{"compound": "tetragonal thallium indium telluride", "method": "r²SCAN", "a [Å]": 8.658, "cell parameter along the c axis [Å]": 7.281, "density ρ [g/cm^3]": 6.990, "mean distance to the closest neighbouring atom [Å]": 3.035, "expt.": "a = 8.494, c = 7.181 Å (diffraction)"}